InGaZnO4 [R3m], Si substituting for Ga, 1 in 4 | RPBE | calculated largest spacing between adjacent energy levels near the Fermi level: 1.501 eV | calculated highest occupied to lowest unoccupied eigenvalue gap: 0.000 eV; vs observed: undoped InGaZnO4 (R-3m): band gap = 3.27 eV (powder, optical gap)
WMoO6 [Cmm2] | r2SCAN0 | calculated largest spacing between adjacent energy levels near the Fermi level: 3.105 eV | calculated highest occupied to lowest unoccupied eigenvalue gap: 3.105 eV
Sc2InGaO6 [R3], Cd-for-Ga substitution, 1 out of 4 | PBEsol | calculated largest spacing between adjacent energy levels near the Fermi level: 3.275 eV | calculated highest occupied to lowest unoccupied eigenvalue gap: 0.000 eV
AlSb (aluminum antimonide) | HSEsol | calculated largest spacing between adjacent energy levels near the Fermi level: 1.782 eV | calculated highest occupied to lowest unoccupied eigenvalue gap: 1.782 eV; vs observed: band gap = 1.6 eV (zincblende, 0 K)
vacancy-ordered double perovskite Cs2SnCl6 [Fm-3m], Ba substituting for Cs, 1 in 8 | RPBE | calculated largest spacing between adjacent energy levels near the Fermi level: 3.057 eV | calculated highest occupied to lowest unoccupied eigenvalue gap: 0.000 eV; vs observed: undoped Cs2SnCl6 (vacancy-ordered double perovskite, Fm-3m): band gap = 3.9 eV
LiBGeO4 [I-4], Hg-for-Li substitution, biaxial ε∥ = -1.2% on (001), doping level 1/8 | PBE+D3(BJ) | calculated largest spacing between adjacent energy levels near the Fermi level: 3.179 eV | calculated highest occupied to lowest unoccupied eigenvalue gap: 0.000 eV
MnCoF4 [Cmm2] | SCAN (remark: doubtful) | calculated largest spacing between adjacent energy levels near the Fermi level: 2.050 eV
Cu2InGaO4 [Pmma], Hg-for-Ga substitution, 1 out of 4 | r2SCAN0 (remark: doubtful: the k-mesh, or the interpolation on it, may be too coarse) | calculated largest spacing between adjacent energy levels near the Fermi level: 1.215 eV
Ga4TeSe3 [P3m1], Br substituting for Se (site 2 of 3), 1 in 12 | PBE+D3(BJ) (remark: doubtful) | calculated largest spacing between adjacent energy levels near the Fermi level: 0.233 eV
LiMnNbO4 [P4322], F-for-O substitution (site 1 of 2), 1 out of 16 | HSE06 | calculated largest spacing between adjacent energy levels near the Fermi level: 2.188 eV | calculated highest occupied to lowest unoccupied eigenvalue gap: 1.052 eV | cell spin magnetic moment: 19 μ_B | maximum atom-resolved spin moment: 4.545 μ_B
RbNaHI [P4mm] | HSE06 | calculated largest spacing between adjacent energy levels near the Fermi level: 4.292 eV | calculated highest occupied to lowest unoccupied eigenvalue gap: 4.292 eV
Ga5AlP3As3 [P1] | HSE03 | calculated largest spacing between adjacent energy levels near the Fermi level: 1.790 eV | calculated highest occupied to lowest unoccupied eigenvalue gap: 1.790 eV
ZrSiC2 [R3m], Hf-for-Zr substitution, 1 out of 7 | PBE | calculated largest spacing between adjacent energy levels near the Fermi level: 1.153 eV | calculated highest occupied to lowest unoccupied eigenvalue gap: 1.153 eV
CSiO4 [I41md] | PBEsol | calculated largest spacing between adjacent energy levels near the Fermi level: 4.891 eV | calculated highest occupied to lowest unoccupied eigenvalue gap: 4.891 eV
GeSi2N4 [R3m], C-for-N substitution (site 3 of 4), 1 out of 16 | r2SCANh | calculated largest spacing between adjacent energy levels near the Fermi level: 1.814 eV | calculated highest occupied to lowest unoccupied eigenvalue gap: 0.000 eV | cell spin magnetic moment: 1 μ_B | maximum atom-resolved spin moment: 0.358 μ_B
Sc2InGaN4 [R-3m], Sn substituting for Ga, 1 in 4 | r²SCAN | calculated largest spacing between adjacent energy levels near the Fermi level: 2.199 eV | calculated highest occupied to lowest unoccupied eigenvalue gap: 0.000 eV
ZnTe (zinc telluride) [I-4m2], with +1.5% equibiaxial strain applied parallel to (001) | PBE | calculated largest spacing between adjacent energy levels near the Fermi level: 1.110 eV | calculated highest occupied to lowest unoccupied eigenvalue gap: 1.110 eV; vs observed: unstrained ZnTe (sphalerite, F-43m): band gap = 2.2 eV
W2S3Se [P3m1], P-for-S substitution (site 3 of 3), 1 out of 12 | PBE+D3(BJ) | calculated largest spacing between adjacent energy levels near the Fermi level: 0.643 eV | calculated highest occupied to lowest unoccupied eigenvalue gap: 0.000 eV
CdInGaSe4 [I-4] | r2SCANh | calculated largest spacing between adjacent energy levels near the Fermi level: 2.133 eV | calculated highest occupied to lowest unoccupied eigenvalue gap: 2.133 eV
Ta2O5 [Pmmn], Cl substituting for O (site 3 of 3), 5% Cl | PBE | calculated largest spacing between adjacent energy levels near the Fermi level: 2.253 eV | calculated highest occupied to lowest unoccupied eigenvalue gap: 0.000 eV; vs observed: undoped Ta2O5 (Amm2): band gap = 4.0 eV (powder, diffuse reflectance)
AlP (aluminum phosphide) [Imm2], with -1% equibiaxial strain applied parallel to (110) | HSE06 | calculated largest spacing between adjacent energy levels near the Fermi level: 2.150 eV | calculated highest occupied to lowest unoccupied eigenvalue gap: 2.150 eV; vs observed: unstrained AlP (phase not stated): band gap = 2.45 eV (approximate)
Hf12As2S19Se3 [P1], closely spaced impurity pair | PBE0 | calculated largest spacing between adjacent energy levels near the Fermi level: 1.381 eV | calculated highest occupied to lowest unoccupied eigenvalue gap: 1.381 eV
SiGe [Cm], As-for-Ge substitution (site 3 of 5), doped with 20% arsenic | GFN1-xTB (tight binding) | calculated largest spacing between adjacent energy levels near the Fermi level: 0.421 eV | calculated highest occupied to lowest unoccupied eigenvalue gap: 0.000 eV; vs observed: Si0.5Ge0.5 (alloy, amorphous): optical gap = 1.43 eV (film, hydrogenated a-Si,Ge:H, about 50 at.% Ge, magnetron sputtered, Tauc plot)
BeO (beryllium oxide) [P42/mnm] | revTPSS | calculated largest spacing between adjacent energy levels near the Fermi level: 7.145 eV | calculated highest occupied to lowest unoccupied eigenvalue gap: 7.145 eV; vs observed: BeO (P63mc): band gap = 10.6 eV